Simulation summary

Compound & Symmetry & Case & experiment & Theory & Remark & Result \\
\hline
Ba2CaTi3O9 & Amm2 & -0.75% biaxial strain in the (001) plane & - & PBE & doubtful & orientationally averaged effective hole mass (harmonic average) 1.339 m0 \\
Al$_4$As$_3$Sb & R3m & - & - & LDA & - & orientationally averaged effective hole mass (harmonic average) 0.258 m0 \\
Cs$_2$PbF$_6$ & Fm$\bar{3}$m & P = 1 GPa & - & PBE & doubtful & orientationally averaged effective hole mass (harmonic average) 6.559 m0 \\
α-gallium oxide & - & -2% axial strain in the [0001] direction & - & GLLB-SC & - & orientationally averaged effective hole mass (harmonic average) 1.716 m0 \\
KBiTi$_2$O$_6$ & Fm$\bar{3}$m & - & - & PBE & doubtful & orientationally averaged effective hole mass (harmonic average) 1.447 m0 \\
half-Heusler titanium cobalt antimonide & F$\bar{4}$3m & - & hole mass 0.59 m_e (half-Heusler C1b, single crystal, light holes, ARPES) & PBEsol & doubtful & orientationally averaged effective hole mass (harmonic average) 0.759 m0 \\
WZ indium phosphide & - & -3% equibiaxial strain in (11$\bar{2}$0) & InP (P63mc): hole mass 0.25 m_e (nanostructure, in the basal plane, magneto-photoluminescence up to 29 T) & PBE+rVV10L & - & orientationally averaged effective hole mass (harmonic average) 0.157 m0; elastic strain energy 17.16 meV/atom; average in-plane stress (σ$_{xx}$ + σ$_{yy}$)/2 (tensile > 0) -3.461 GPa \\
Zn3S2Se & P31m & - & - & PBEsol & - & orientationally averaged effective hole mass (harmonic average) 0.355 m0 \\
Li$_2$AgCl$_3$ & C2/m & - & - & BLYP & doubtful & orientationally averaged effective hole mass (harmonic average) 1.391 m0 \\
BaSnZr$_2$O$_6$ & Pmm2 & - & - & PBEsol & doubtful & orientationally averaged effective hole mass (harmonic average) 2.286 m0 \\
PbCdTe$_2$ & I4/mcm & - & - & r²SCAN & - & orientationally averaged effective hole mass (harmonic average) 1.101 m0 \\
Sr3WO6 & R-3 & - & - & r²SCAN & doubtful & orientationally averaged effective hole mass (harmonic average) 3.558 m0 \\
InGa$_3$O$_6$ & Cm & +1% equibiaxial strain in (010) & - & PBEsol & - & orientationally averaged effective hole mass (harmonic average) 3.362 m0; elastic strain energy 1.897 meV/atom; average in-plane stress (σ$_{xx}$ + σ$_{yy}$)/2 (tensile > 0) 2.912 GPa \\
TlGaAlP$_3$ & Imm2 & - & - & PBEsol & - & orientationally averaged effective hole mass (harmonic average) 0.172 m0 \\
BaPbZr$_2$O$_6$ & Amm2 & -2% equibiaxial strain in (100) & - & GLLB-SC & doubtful & orientationally averaged effective hole mass (harmonic average) 1.099 m0 \\
RbCuH2O2 & C2 & on the lattice of KCuH2O2 & - & PBEsol+D3 & doubtful & orientationally averaged effective hole mass (harmonic average) 4.803 m0 \\
SnGe$_3$Se$_3$Te & Pm & +3.6% shear, axes [100] and [010] & - & SCAN & - & orientationally averaged effective hole mass (harmonic average) 0.263 m0 \\
RbLiTa2O6 & P4/mmm & - & - & PBEsol & doubtful & orientationally averaged effective hole mass (harmonic average) 1.765 m0 \\
Zn4Sn2SiGeN8 & P1 & -2% biaxial strain in the (001) plane & - & PBE & - & orientationally averaged effective hole mass (harmonic average) 0.448 m0; elastic strain energy 9.607 meV/atom; average in-plane stress (σ$_{xx}$ + σ$_{yy}$)/2 (tensile > 0) -6.071 GPa \\
FeP$_2$ (iron diphosphide) & Pnnm & same cell size and shape as FeAs$_2$ & - & PBE & doubtful & orientationally averaged effective hole mass (harmonic average) 1.613 m0 \\
Cs$_2$SnPbCl$_6$ & P4/mmm & +2% equibiaxial strain in (001) & - & optB88-vdW & - & orientationally averaged effective hole mass (harmonic average) 0.167 m0; elastic strain energy 5.010 meV/atom; average in-plane stress (σ$_{xx}$ + σ$_{yy}$)/2 (tensile > 0) 1.203 GPa \\
Li4PbSe2I2 & P4/mmm & - & - & LAK & - & orientationally averaged effective hole mass (harmonic average) 0.926 m0 \\
Hf$_2$ZrS$_5$Se & P3m1 & -1.5% equibiaxial strain in (0001) & - & r²SCAN+D3(BJ) & - & orientationally averaged effective hole mass (harmonic average) 0.321 m0; elastic strain energy 5.915 meV/atom; average in-plane stress (σ$_{xx}$ + σ$_{yy}$)/2 (tensile > 0) -2.729 GPa \\
Mo4S6SeTe & Pm & - & - & GFN1-xTB (tight binding) & doubtful: it relaxed to a cell whose proportions differ from the given one's by over 8% & orientationally averaged effective hole mass (harmonic average) 1.206 m0 \\